Calculated properties

Calculations on Hf3Ti3Ge2Si [P-62m, no. 189] with r2SCAN yield a length of lattice vector a of 7.004 Å, a c of 3.694 Å, a mass density of 9.018 g cm⁻³ and a mean distance to the closest neighbouring atom of 2.660 Å.

Calculations on In6NSb2PAs2 [Cm] (+1.2% biaxial strain in the (001) plane) with r2SCAN yield a length of lattice vector a of 16.14 Å, a lattice parameter b of 4.293 Å, a c of 9.999 Å, a mass density of 5.621 g cm⁻³, a mean distance to the closest neighbouring atom of 2.519 Å and a shortest Sb nearest-neighbour distance of 2.755 Å.

With HSE06, we obtain for RbMgSb [P4/nmm, no. 129] a length of lattice vector a of 4.884 Å, a c of 8.594 Å, a mass density of 3.750 g cm⁻³ and a mean distance to the closest neighbouring atom of 3.195 Å.

With HSE06, we obtain for Ba2Sc2O5 [P4/mmm, no. 123] (at 20 GPa) a length of lattice vector a of 4.008 Å, a c of 7.678 Å, a mass density of 5.986 g cm⁻³, a mean distance to the closest neighbouring atom of 2.137 Å and a mean distance d_avg of the 5 nearest atoms from the Sc site of 1.998 Å.

Calculations on Pd6Cu2B [Fm-3m] with r2SCAN yield a length of lattice vector a of 7.930 Å, a mass density of 10.34 g cm⁻³, a mean distance to the closest neighbouring atom of 2.204 Å, a shortest Cu nearest-neighbour distance of 2.804 Å and a first-shell Cu bond distance (max.) of 2.804 Å.

Calculations on C4H10F4GeS2 [P21/c] (at 4.5 GPa) with r²SCAN+D3(BJ) yield a length of lattice vector a of 6.555 Å, a lattice parameter b of 10.75 Å, a c of 11.18 Å, a mass density of 2.520 g cm⁻³, a mean distance to the closest neighbouring atom of 1.316 Å and a shortest C nearest-neighbour distance of 1.081 Å. When C4H10F4GeS2 (P21/c) is measured, a = 7.115, b = 11.182 Å (single crystal, 120 K, single-crystal X-ray diffraction, on the paper's own axes).

Calculations on orthorhombic Ti3Sn with r2SCAN yield a length of lattice vector a of 5.734 Å, a lattice parameter b of 10.49 Å, a c of 4.736 Å, a mass density of 6.116 g cm⁻³, a mean distance to the closest neighbouring atom of 2.819 Å and a shortest Sn nearest-neighbour distance of 2.866 Å. Measurements on it find a = 5.87, b = 10.37, c = 4.76 Å (93 K, powder X-ray diffraction, on the paper's own axes). Measurements on Ti3Sn (P63/mmc) find a density of 6 g/cm³.

With r²SCAN+rVV10, we obtain for Ta2NbWSe8 [Pmm2, no. 25] a length of lattice vector a of 3.419 Å, a lattice parameter b of 13.01 Å, a c of 5.944 Å, a mass density of 7.978 g cm⁻³, a mean distance to the closest neighbouring atom of 2.569 Å and a shortest Ta nearest-neighbour distance of 2.565 Å.

With r2SCAN, we obtain for Hf3Zr3PdSb2 [P-62m, no. 189] (+4.5% equibiaxial strain in (0001)) a length of lattice vector a of 8.136 Å, a c of 3.552 Å, a mass density of 9.452 g cm⁻³, a mean distance to the closest neighbouring atom of 2.893 Å, a shortest Zr nearest-neighbour distance of 3.045 Å and a first-shell Zr bond distance (max.) of 3.552 Å.

With r2SCAN, we obtain for CsReCl6 [R-3m] (at 1 GPa) a length of lattice vector a of 6.674 Å, a c of 18.05 Å, a mass density of 3.805 g cm⁻³, a mean distance to the closest neighbouring atom of 2.491 Å, a shortest Cl nearest-neighbour distance of 2.314 Å and a first-shell Cl bond distance (max.) of 2.314 Å.

With PBEsol, we obtain for NiRh3Co4 [P4mm, no. 99] a length of lattice vector a of 2.593 Å, a c of 13.88 Å, a mass density of 10.73 g cm⁻³, a mean distance to the closest neighbouring atom of 2.497 Å, a shortest Ni nearest-neighbour distance of 2.565 Å and a first-shell Ni bond distance (max.) of 2.593 Å.

With r2SCAN, we obtain for lapieite (CuNiSbS3) a length of lattice vector a of 4.898 Å, a lattice parameter b of 7.436 Å, a c of 12.33 Å, a mass density of 5.033 g cm⁻³, a mean distance to the closest neighbouring atom of 2.276 Å and a shortest Cu nearest-neighbour distance of 2.263 Å. In the lab, it shows a = 4.9, b = 7.422, c = 12.508 Å (X-ray diffraction, on the paper's own axes) and a density of 4.966 g/cm³ (lapieite, calculated from X-ray cell).

Calculations on Ru2Ni2Ge3Si [Pm, no. 6] with r2SCAN yield a length of lattice vector a of 5.483 Å, a lattice parameter b of 3.151 Å, a c of 6.415 Å, a mass density of 8.470 g cm⁻³, a mean distance to the closest neighbouring atom of 2.381 Å and a lattice parameter β (conventional cell) of 90.11 deg.

Calculations on Ta3NbFe4Co4Ga4 [P-43m, no. 215] (at 6 GPa) with PBEsol yield a length of lattice vector a of 5.813 Å, a mass density of 11.61 g cm⁻³, a mean distance to the closest neighbouring atom of 2.515 Å, a shortest Ta nearest-neighbour distance of 2.516 Å, a first-shell Ta bond distance (max.) of 2.518 Å and a volumetric change of -2.405 %.

Calculations on Mg3NbAu4 [P4/mmm] (-1% biaxial strain in the (001) plane) with r2SCAN yield a length of lattice vector a of 3.078 Å, a c of 14.60 Å, a mass density of 11.45 g cm⁻³, a mean distance to the closest neighbouring atom of 2.829 Å, a shortest Au nearest-neighbour distance of 2.820 Å and a first-shell Au bond distance (max.) of 3.078 Å.

With HSE06, we obtain for ZnGaF5 [Immm] (+1.5% uniaxial strain along [100]) a length of lattice vector a of 3.767 Å, a lattice parameter b of 6.299 Å, a c of 7.566 Å, a mass density of 4.256 g cm⁻³, a mean distance to the closest neighbouring atom of 1.888 Å and a shortest F nearest-neighbour distance of 1.884 Å.